DFT results

| crystal | symmetry | system | theory | remark | result | experiment |
|---|---|---|---|---|---|---|
| CdZn4S5 | R3m | - | r2SCAN+D3(BJ) | - | me* 0.19 mₑ | - |
| Sc2Sr2O5 | C2/m, monoclinic | - | PET-OMat-S (machine-learned potential) | without LO-TO splitting | top zone-centre optical mode 548 cm-1 | - |
| NbMo | Pm-3m | - | r2SCAN | - | bulk modulus K 227 GPa | - |
| VCu2RbS4 | Ama2, orthorhombic | - | r2SCAN | - | calculated band gap 1.28 eV | band gap = 1.45 eV (optical measurement) |
| ordered AlP0.25As0.75 | Pmm2, orthorhombic | - | GFN1-xTB (tight binding) | - | atomic volume 21.5 Å3/atom | - |
| Zn2CdS3 | I-4m2, tetragonal | (001)-plane biaxial strain: +2.25% | r2SCAN | - | strain perpendicular to the (001) plane -2.912 % | - |
| kawazulite (Bi2Te2Se) | - | - | rVV10 | without LO-TO splitting | top zone-centre optical mode 142 cm-1 | highest zone-centre phonon = 157.7 cm⁻¹ (8 K, Raman scattering) |
| Sr3SSe2 | P-3m1, trigonal | under 1 GPa pressure | PET-MAD-S 1.6+D3(BJ) (machine-learned potential) | - | atomic volume 28.6 Å3/atom | - |
| β-As2Te3 | - | - | r2SCAN+D3(BJ) | - | atomic volume 28.0 Å3/atom | As2Te3 (C2/m): volume = 28.35 Å³/atom (300 K, diffraction) |
| ScLuS2F2 | Imma, orthorhombic | - | r2SCAN | doubtful | harmonic average of the effective mass of holes over crystal directions 0.511 mₑ | - |
| LaLiSTe | R-3m | - | SevenNet-0 (machine-learned potential) | without LO-TO splitting | top zone-centre optical mode 276 cm-1 | - |
| Y2ZnGeO6 | R-3, rhombohedral | - | PET-OMat-S (machine-learned potential) | - | G_Hill 50.69 GPa; Young's modulus (Voigt–Reuss–Hill average) 133.9 GPa; c11 249.5 GPa; c12 134.8 GPa; c13 52.23 GPa; c33 181.5 GPa | - |
| Nb2PtNi | P4/mmm | - | PBEsol | - | resistivity–mean free path product in the basal plane 7.468 10⁻¹⁶ Ω m²; c-axis resistivity scaling figure of merit (ρ0λ) 7.444 10⁻¹⁶ Ω m²; ν (Hill average) 0.324 | - |
| Pd3Mo | R-3m, rhombohedral | +6.75% [1-100]/[11-20] shear strain | SevenNet-l3i5 (machine-learned potential) | - | strain energy 13.39 meV atom⁻¹; τ 4.164 GPa | - |
| ordered Hf0.75Zr0.25 | Pmm2, orthorhombic | fixed Sc3Zr cell | r2SCAN | - | average distance from each atom to its closest neighbor 3.196 Å; average distance from the Hf site to its 12 nearest neighbors 3.251 Å | - |
| NbHfAgO5 | C2/c, monoclinic | fixed AgHfVO5 cell | evGW@r2SCAN | - | calculated min. direct gap 4.371 eV | - |
| In3Na | I4/mmm, tetragonal | - | OFR2 | - | atomic volume 24.4 Å3/atom | - |
| ScAsSe | I4/mmm | - | SOGGA11 | - | G_Hill 51.81 GPa; Young's modulus (Voigt–Reuss–Hill average) 131.7 GPa; c11 175.8 GPa; c12 92.12 GPa; c13 40.96 GPa; c33 171.6 GPa | - |
| ZnAuPtTi | I-4m2, tetragonal | - | MACE-MPA-0 (machine-learned potential) | doubtful: it relaxed to a cell whose proportions differ from the given one's by over 8% | c11 240.5 GPa; c12 86.47 GPa; c13 137.2 GPa; c33 165.8 GPa; c44 53.54 GPa | - |
| Al3CuP2Se2 | P-4m2, tetragonal | - | LDA | - | harmonic average of the effective mass of holes over crystal directions 0.489 mₑ; G_Hill 37.44 GPa; Young's modulus (Voigt–Reuss–Hill average) 97.95 GPa; c11 146.2 GPa; c12 42.30 GPa | - |
| Li2SiSSe2 | Cmc21, orthorhombic | - | PBEsol | - | bulk modulus K 34 GPa | - |
| Mn3WB8 | Fmmm | - | MACE-MPA-0 (machine-learned potential) | - | G_Hill 158.8 GPa; Young's modulus (Voigt–Reuss–Hill average) 372.2 GPa; highest Γ-point phonon frequency of the simulation cell 920.0 cm-1; ν (Hill average) 0.172; vL (polycrystal) 7.154 km s⁻¹; transverse wave speed cT in a polycrystalline solid 4.503 km s⁻¹ | - |
| BaAuGe3 | I4mm | - | vdW-DF-C09 | - | atomic volume 22.7 Å3/atom | - |
| PtHfSSe3 | P3m1, trigonal | under 6 GPa pressure | r2SCAN+SOC | - | electronic density of states near the Fermi level (within about 0.2 eV) 0.127 states/eV per atom | - |